First-principles data

BiGaSe2Te (space group R3m) | PET-MAD-S 1.6+D3(BJ) (machine-learned potential) | volume per atom: 27.0 Å^3/atom
Cd4SSe2Te (space group P3m1), P3m1 configuration, 10% heteroatomic pairs | DFT (PBEsol) | energy relative to the P3m1 ordering with 40% unlike pairs: -0.656 meV per atom
PtRh4Al5 (space group P4/m) | BLYP (remark: doubtful: it includes the strain energy of another functional's geometry) | E_f: -0.98 eV/atom
PdCo2NiSi8 (space group C2/m) | LAK (remark: doubtful: it includes the strain energy of another functional's geometry) | E_f: -0.14 eV/atom
BaCaSn2O6 (space group P4/mmm) | SevenNet-0 (machine-learned potential) (remark: without LO-TO splitting) | top zone-centre optical mode: 734 cm^-1
PdNiSi2 (space group Pmc21), -2.4% uniaxial strain along [100] | DFT (PBEsol) | volume per atom: 13.1 Å^3/atom
Sr2CuWO6 (space group Fm-3m) | SCAN | density of states within about 0.2 eV of the Fermi energy: 0.196 states/eV per atom | degree of spin polarisation around E_F: -100 % | largest local magnetic moment (spin contribution): 0.682 μB [experimental value: Sr2CuWO6 (I4/m): ordered moment 0.57 μB (for Cu, at 3 K, by neutron diffraction, on a powder)]
Ba2Zr2N3F3 (space group P4mm), -1.5% biaxial strain in the (001) plane, other dimensions held | DFT (PBE) (remark: doubtful) | E_strain: 6.099 meV per atom
VSnS4 (space group P3m1), biaxial ε_∥ = -2.25%, (0001) plane | hybrid DFT (HSE06) | largest local magnetic moment (spin contribution): 1.335 μB
SnSi6C3 (space group Cm), at p = 6 GPa | DFT (PBEsol) | calculated energy gap: 0.00 eV
LiNa2H6 (space group P-62m) | DFT (PBEsol) | volume per atom: 9.7 Å^3/atom
HfTi3O8 (space group Cmmm), biaxial ε_∥ = -1%, (001) plane | DFT (PBEsol) (remark: without LO-TO splitting) | top zone-centre optical mode: 818 cm^-1
AgAu3O2 (space group R-3m), -0.75% biaxial strain in the (0001) plane | revPBE | CBM effective mass: 0.92 m_0
PdCuSn8 (space group C222), under uniaxial strain of +2.4% in the [100] direction | DFT (PBE) | maximum first-shell bond length around copper: 2.842 Å | avg. transverse strain ε_T: -0.854 %
K2Ge2PSb (space group P3m1) | PET-MAD-S 1.6 (machine-learned potential) (remark: without LO-TO splitting) | top zone-centre optical mode: 299 cm^-1
6H-ZnS | DFT (PBE) | CBM effective mass: 0.17 m_0 [experimental value: ZnS (phase not stated): electron mass 0.27 m_e (300 K, zincblende and wurtzite not distinguished)]
Ag | DFT (PBEsol) | DOS at E_F: 0.279 states/eV per atom | mean carrier speed at the Fermi energy: 13.86 10⁵ m/s
In2O3 (space group R3m) | LAK | calculated minimum vertical band gap: 1.556 eV [experimental value: In2O3 (cubic bixbyite, Ia-3): band gap 2.9 eV]
BaZrSb6 (space group C2/m), +2.4% biaxial strain in the (001) plane, other dimensions held | DFT (PBE) | mean NN distance: 2.999 Å | minimum first-shell coordination distance d_min of Sb: 2.874 Å | maximum first-shell bond length around antimony: 3.068 Å
HfTiN2 (space group P4/nmm) | MACE-MPA-0 (machine-learned potential) | volume per atom: 10.8 Å^3/atom
CdSe (space group Fm-3m) | DFT (PBE) | polycrystalline Poisson's ratio ν (Hill average): 0.307 | v_L (polycrystal): 3.792 km s⁻¹ | v_t (polycrystal): 2.001 km s⁻¹ | Debye temperature from elastic wave velocities: 231.8 K [experimental value: CdSe (P63mc): Poisson's ratio 0.37, longitudinal speed of sound 3.68 km/s (polycrystal, 295 K, ultrasonic pulse-echo), transverse speed of sound 1.622 km/s (polycrystal, 295 K, ultrasonic pulse-echo), Debye temperature 182 K]
Cd2Ga2O5 (space group P-3m1), at p = 6 GPa | DFT-LDA | minimum optical phonon frequency ω_min at the Γ point (imaginary modes negative): 62.74 cm^-1
CaMgF4 (space group Cmc21), at p = 4 GPa | HSE06@PBE | calculated energy gap: 9.11 eV
Ge3SO6 (space group Cmcm) | rev-vdW-DF2 | maximum first-shell bond length around germanium: 2.246 Å